DFT results

Task: estimate the DFT-PBEsol result for a neutral In vacancy defect (site 3 of 3) in ordered In<sub>0.375</sub>Ga<sub>0.625</sub>Sb (P3m1, trigonal) (48 atoms per supercell) (remark: doubtful: the moment doesn't fit the electron count, so bands are partly filled on this k-mesh).
Answer: M<sub>tot</sub> per cell 0.581 μB and largest local magnetic moment (spin contribution) 0.075 μB

Task: estimate the DFT-r2SCAN result for a Sn-on-Ti substitution in CaTi<sub>2</sub>O<sub>4</sub> (Cmcm, orthorhombic) (1 of 12 replaced).
Answer: length of lattice vector a 3.093 angstrom, lattice constant b 9.788 angstrom, cell parameter along the c axis 10.19 angstrom, average distance from the dopant site to its 6 nearest neighbors 2.303 angstrom and change in average atomic volume 3.208 %

Q: What does DFT-r2SCAN give for Cd substituting for Sb in LaSn2Sb (P4/mmm) (1 in 8)?
A: The D(E) averaged from about 0.4 eV below to about 0.4 eV above E<sub>F</sub> is 0.561 states/eV per atom.

Task: estimate the DFT (LDA) result for the CrAl(010) surface (Pnma, orthorhombic) (4.1 Å thick film) (remark: doubtful).
Answer: largest local magnetic moment (spin contribution) 1.564 μB

Q: What does DFT-r2SCAN give for CrNiMo<sub>2</sub>B<sub>2</sub> (Pnc2, orthorhombic)?
A: The calculated VBM–CBM gap is 0.0 eV.

Task: estimate the DFT-r2SCAN result for the Zr<sub>3</sub>Fe<sub>2</sub>Cu(110) surface (P4/mmm, tetragonal) (6.6 Å thick film).
Answer: work function Φ 4.0 eV

Q: What does r2SCAN+rVV10 give for the Rb<sub>2</sub>MnHgCl<sub>6</sub>(10-10) surface (R-3, rhombohedral) (8.4 Å thick film) (remark: not the ground state; doubtful: it includes the strain energy of another functional's geometry)?
A: The surface formation energy is 0.2 J/m^2.

Task: estimate the DFT-r2SCAN result for a Se-on-S substitution (next to 3 W) in a sheet of TaW<sub>2</sub>SnS<sub>8</sub> (1 of 32 replaced).
Answer: work function Φ 6.0 eV

Q: What does DFT-PBEsol give for the KAuC<sub>2</sub>(110) surface (P4/mmm, tetragonal) (6.0 Å thick film)?
A: The IP is 5.0 eV.

Q: What does DFT-r2SCAN give for the PdGeBi(100) surface (C2/m, monoclinic) (13.1 Å thick film)?
A: The surface formation energy is 0.5 J/m^2.

Task: estimate the DFT-r2SCAN result for a neutral Li vacancy defect in Rb<sub>2</sub>LiAlH<sub>6</sub> (P-3m1, trigonal) (60 atoms per supercell).
Answer: average nearest-neighbor outward relaxation at the defect site 0.129 angstrom and maximum host-atom displacement 0.131 angstrom

Q: What does DFT-HSE06 give for P substituting for N (site 4 of 5) in HfZr6C2N5 (Imm2) (1 in 10)?
A: The energy of substitution is 2.7 eV.

Task: estimate the MS1 result for a Ta-on-Sn substitution in rock-salt SnSe (1 of 16 replaced) (remark: doubtful: the moment doesn't fit the electron count, so bands are partly filled on this k-mesh).
Answer: M<sub>tot</sub> per cell 1.457 μB and largest local magnetic moment (spin contribution) 1.048 μB

Q: What does DFT-r2SCAN give for Zr<sub>3</sub>Hf<sub>3</sub>Ge<sub>2</sub>P (P-62m, hexagonal)?
A: The formation energy is -0.9 eV/atom.

Task: estimate the DFT-r2SCAN result for K<sub>2</sub>RuBr<sub>6</sub> (C2/m, monoclinic).
Answer: total magnetic moment per atom 0.2 μB/atom

Task: estimate the DFT-r2SCAN result for a neutral Co vacancy defect in FeCoSn<sub>4</sub> (I422, tetragonal) (24 atoms per supercell).
Answer: average nearest-neighbor outward relaxation at the defect site 0.017 angstrom and maximum host-atom displacement 0.124 angstrom

Q: What does DFT-PBEsol give for Ba<sub>5</sub>Sr<sub>2</sub> (R-3m, rhombohedral)?
A: The cell volume per atom is 56 Å³/atom.

Measurements on PrRuGe (P4/nmm) find an ordered moment of 2.39 μB (for Pr, by neutron diffraction).
Q: What does DFT-HSE06 give for PrRuGe (P4/nmm)?
A: The D(E) averaged from about 0.2 eV below to about 0.2 eV above E<sub>F</sub> is 0.523 states/eV per atom, the spin polarisation of the electronic states near the Fermi level is -17.76 % and the largest local magnetic moment (spin contribution) is 2.128 μB.

Q: What does MGGAC give for the Hf<sub>5</sub>CN<sub>4</sub>(110) surface (C2/m, monoclinic) (12.1 Å thick film)?
A: The D(E) averaged from about 0.2 eV below to about 0.2 eV above E<sub>F</sub> is 0.274 states/eV per atom.

Task: estimate the DFT-r2SCAN result for Cs<sub>2</sub>TcBr<sub>6</sub> (Fm-3m, cubic) (remark: doubtful: the average over energy may be far from the value at the Fermi level itself, and can even change the other way).
Answer: D(E) averaged from about 0.2 eV below to about 0.2 eV above E<sub>F</sub> 1.527 states/eV per atom

Q: What does DFT-r2SCAN give for Pd<sub>2</sub>ZnSi<sub>2</sub> (C2/m, monoclinic)?
A: The D(E) averaged from about 0.4 eV below to about 0.4 eV above E<sub>F</sub> is 0.286 states/eV per atom, the Voigt–Reuss–Hill shear modulus is 51.66 GPa, the polycrystalline Young's modulus (Hill) is 137.1 GPa, the Poisson's ratio (Voigt–Reuss–Hill average) is 0.327, the aggregate compressional wave velocity V<sub>P</sub> is 5.380 km s⁻¹ and the transverse elastic wave velocity in the polycrystal is 2.727 km s⁻¹.

Q: What does DFT-HSE06 give for a (11-20) film of RbPdF6 (about 8 Å thick (on the ordered crystal's own axes)) (remark: doubtful: the average over energy may be far from the value at the Fermi level itself, and can even change the other way)?
A: The D(E) averaged from about 0.2 eV below to about 0.2 eV above E<sub>F</sub> is 0.459 states/eV per atom.

Q: What does DFT (LDA) give for the KIrS<sub>2</sub>(11-20) surface (R-3m, rhombohedral) (9.3 Å thick film)?
A: The IP is 3.6 eV.

Task: estimate the DFT-HSE06 result for the Cs<sub>6</sub>AlSb<sub>3</sub>(010) surface (P2<sub>1</sub>/m, monoclinic) (6.4 Å thick film).
Answer: E<sub>vac</sub> − E<sub>CBM</sub> 1.3 eV